DFT results

NbCuIn₂ in P4/mmm, substitutional Mo on the Nb site (Mo_Nb), sublattice concentration 1/8
functional: DFT (r2SCAN)
lattice constant a: 4.230 angstrom
cell length c: 4.000 angstrom
mean dopant–neighbour distance over the 12 closest atoms: 2.929 angstrom
relative variation of the volume per atom: -0.500 %

PdPtNi₂GeTi in P4mm
functional: DFT (r2SCAN)
lattice constant a: 3.618 angstrom
cell length c: 6.398 angstrom
ρ_calc: 10.70 g/cm^3
average nearest-neighbor distance ⟨dNN⟩: 2.448 angstrom
Pd–neighbour distance averaged over the 13 closest atoms: 2.875 angstrom
Pt–neighbour distance averaged over the 13 closest atoms: 2.868 angstrom

Cs₂InCrI₅Cl in I4mm
functional: DFT-LDA
remark: not the ground state
maximum spin magnetic moment on a single atom: 3.396 μB

RuSeTe in P2₁3, neutral Te-site vacancy (V_Te), 24-atom supercell, referenced to the pure elements
functional: DFT (r2SCAN)
formation energy: 3.84 eV

LiCu3TiTe4 in P-43m, neutral Cu vacancy, 36-atom cell
functional: hybrid DFT (HSE06)
calculated widest gap in the density of states around EF: 1.677 eV
calculated gap between the highest occupied and lowest unoccupied levels: 0.000 eV
measured: undoped LiCu3TiTe4 (P-43m): band gap = 1.34 eV (powder, diffuse reflectance)

ordered Sc₂S₀.₅Se₂.₅ in C2/m
functional: DFT (PBEsol)
density of states within about 0.4 eV of the Fermi energy: 0.181 states/eV per atom

HfNi₂Cu(100) surface in I4/mmm, t_film = 7.5 Å
functional: DFT-LDA
WF: 4.45 eV

NbCuAl₂ in P4/mmm, neutral Al-site vacancy (V_Al), 32-atom supercell, referenced to the pure elements
functional: r²SCAN+SOC
remark: doubtful: it includes the strain energy of another functional's geometry
formation energy: 2.75 eV

Sr₄O₂TeSe in Amm2
functional: hybrid DFT (HSE06)
remark: doubtful: the cell and its end members may not have kept one structure
ΔE_mix vs. Cmcm Sr₂OTe and Cmcm Sr₂OSe: 7.928 meV per atom

VPO₅, neutral vanadium-site vacancy (v_V) in a sheet, supercell size: 28 atoms
functional: HSE12s
remark: doubtful
ionization potential: 8.82 eV

ScIrGa(001) surface in Pnma, t_film = 11.2 Å
functional: DFT (PBEsol)
surface energy: 2.06 J m⁻²

Hf₂AlSi₂(100) surface in Immm, t_film = 5.7 Å
functional: DFT (PBEsol)
WF: 4.40 eV

Sr₂MgAg in Fm-3m
functional: WC
density of states within about 0.4 eV of the Fermi energy: 0.808 states/eV per atom

Pd5Au4Bi in P4/mmm, (110) surface, 4.7 Å film
functional: hybrid DFT (HSE06)
density of states within about 0.2 eV of the Fermi energy: 0.340 states/eV per atom

Hf2TaS4Se2 in P3m1, neutral Se-on-Ta antisite, 36-atom cell, from the pure elements
functional: optB88-vdW
remark: doubtful: it includes the strain energy of another functional's geometry
formation energy: 3.52 eV

L12 VCo₃(111) surface, t_film = 8.0 Å
functional: DFT (r2SCAN)
remark: doubtful
net magnetization: 0.58 μ_B/atom

Ti3MoCo2Si3 in Amm2
functional: SevenNet-l3i5 (machine-learned potential)
atomic volume: 13.7 Å³ per atom

CsSnGaF6 in P1, neutral Ga interstitial, 27-atom cell, from the pure elements
functional: N12
remark: doubtful: it includes the strain energy of another functional's geometry
formation energy: 2.15 eV

Pt₃TeSe₅ in Cm
functional: HSE06+D3(BJ)
density of states within about 0.4 eV of the Fermi energy: 0.161 states/eV per atom

K₂TlBr₃(001) surface in Immm, t_film = 7.0 Å
functional: HSE12
ionization potential: 5.62 eV

Ba3AlO5 in I4/mcm, Cd substituting for Al, 1 in 8
functional: hybrid DFT (HSE06)
substitution energy: 8.55 eV

CoNi₄Cu in P4/mmm
functional: DFT (r2SCAN)
atomic volume: 10.7 Å³ per atom

RbGaP in C2/m, neutral Ga vacancy, 36-atom cell, from the pure elements
functional: DFT (PBEsol)
formation energy: 2.48 eV

Nb₂TiSiC₄ in P3m1, neutral Nb-site vacancy (V_Nb) (site 1 of 2), 32-atom supercell, referenced to the pure elements
functional: DFT (r2SCAN)
formation energy: 3.89 eV